r2SCAN meta-GGA gives Sc2InYN4 (P2/m) a calculated smallest direct gap of 1.210 eV.

B3PW91 predicts that SrInGeH (P3m1) has a calculated smallest direct gap of 1.503 eV.

r²SCANh predicts that MgCd₄Te₅ (I-4m2) (-3% biaxial strain in the (001) plane, other dimensions held) has a calculated smallest direct gap of 2.153 eV, an energy relative to the unstrained cell of 18.31 meV/atom and a mean in-plane stress, positive in tension of -3.001 GPa.

DFT-LDA gives RbSbO₂ (C2/c) a calculated smallest direct gap of 2.068 eV.

HSE06 hybrid DFT predicts that MgZnGe2As4 (I-4) (on the lattice of MgZnSi2As4) has a calculated smallest direct gap of 1.387 eV.

HSE06 hybrid DFT predicts that Cu₂CdGeSe₃Te (Cm) (-0.5% uniaxial strain along [010]) has a calculated smallest direct gap of 0.811 eV, an energy relative to the unstrained cell of 0.135 meV/atom and a uniaxial stress, positive in tension of -0.345 GPa.

HSE06 hybrid DFT predicts that BaCdAsH (P4/nmm) has a calculated smallest direct gap of 1.482 eV, a hole mass (harmonic mean over directions) of 0.459 m_e, a shear modulus (Hill average) of 24.95 GPa, a Young's modulus (Hill average) of 61.51 GPa, an elastic constant C11 of 96.69 GPa and an elastic constant C12 of 16.50 GPa.

HSE06 hybrid DFT predicts that CdZnS2 (P-4m2) has a calculated smallest direct gap of 2.370 eV.

DD-r²SCANH+SOC predicts that CaZn₄Se₄Te (Imm2) has a calculated smallest direct gap of 2.258 eV.

DFT-LDA gives rock-salt sodium fluoride (+3% biaxial strain in the (111) plane, other dimensions held) a calculated smallest direct gap of 6.010 eV. In experiments on unstrained NaF (NaCl structure, Fm-3m), the band gap is 11.6 eV.

HSE12s predicts that Cs₂Na₂Mg₄As₃P (I4mm) (at 8 GPa) has a calculated smallest direct gap of 1.716 eV.

HSEsol+SOC predicts that Ba2CaSeO6 (Fm-3m) has a calculated smallest direct gap of 4.383 eV.

HSE06 hybrid DFT predicts that Zn₂STe (P3m1) (+3% uniaxial strain along [11-20]) has a calculated smallest direct gap of 1.226 eV, an energy relative to the unstrained cell of 4.732 meV/atom and a uniaxial stress, positive in tension of 2.040 GPa.

HSE06 hybrid DFT predicts that MgZnO₂ (R3m) (at 2.5 GPa) has a calculated smallest direct gap of 3.445 eV. When MgZnO2 (alloy, P63mc) is measured, the band gap is 4.5 eV (film).

r²SCAN0 predicts that Sr₂CdBi₂ (Cmc2₁) has a calculated smallest direct gap of 1.260 eV.

HISS+SOC gives Li₂HgSiS₂Se₂ (Fmm2) a calculated smallest direct gap of 3.030 eV.

evGW@r²SCAN gives Mg₂CuGaSe₄ (I-42m) a calculated smallest direct gap of 2.296 eV.

HSE06 hybrid DFT predicts that MgCd₃ZnTe₅ (R3m) has a calculated smallest direct gap of 1.772 eV.

HSE06 hybrid DFT predicts that cubic perovskite calcium stannate (Pm-3m) has a calculated smallest direct gap of 4.567 eV.

LDA (VWN) predicts that ceria (CeO2) (Fm-3m) (+1.5% biaxial strain in the (111) plane, other dimensions held) has a calculated smallest direct gap of 1.914 eV. Experiment gives unstrained CeO2 (fluorite, Fm-3m) a smallest direct gap of 3.37 eV (powder, diffuse reflectance).

DFT (PBEsol) gives Ga₃AlP₂As₂ (Pmm2) a calculated smallest direct gap of 1.230 eV.

PBE0 gives Sr3SSe2 (P-3m1) a calculated smallest direct gap of 4.367 eV.

DD-PBE0 gives Al₄C₂SSe (I-4) (+3.6% shear strain between [100] and [001]) a calculated smallest direct gap of 2.312 eV.

N12-SX gives Pb₂Hg₂Se₃Te (R3m) a calculated smallest direct gap of 1.034 eV.

DFT-LDA predicts that SiSSe (C2/m) (at 2 GPa) has a calculated smallest direct gap of 2.372 eV.

DFT (PBEsol) predicts that Mg2ZnS3 (P-3m1) (on the lattice of Mg2ZnSe3) has a calculated smallest direct gap of 1.786 eV.

GLLB-SC predicts that BaCu₂HfS₄ (I222) (+2.4% uniaxial strain along [100]) has a calculated smallest direct gap of 3.068 eV.

HISS gives Cd2SiO4 (I4/mmm) a calculated smallest direct gap of 4.923 eV.

HSE06 hybrid DFT predicts that Ga₂AlB₃N₂P₄ (Cm) has a calculated smallest direct gap of 1.034 eV.

r²SCAN+D3(BJ) predicts that ZnN₆ (P2₁/c) has a calculated smallest direct gap of 4.276 eV.

r²SCANh predicts that tetradymite-type Te2Bi2Se (R-3m) has a calculated smallest direct gap of 0.804 eV. As measured, it has a band gap of 0.29 eV (maximum of Bi2Te3-Bi2Se3 solid solutions, near this composition).

HSE06 hybrid DFT gives Rb₂AuI (Fm-3m) a calculated smallest direct gap of 3.332 eV.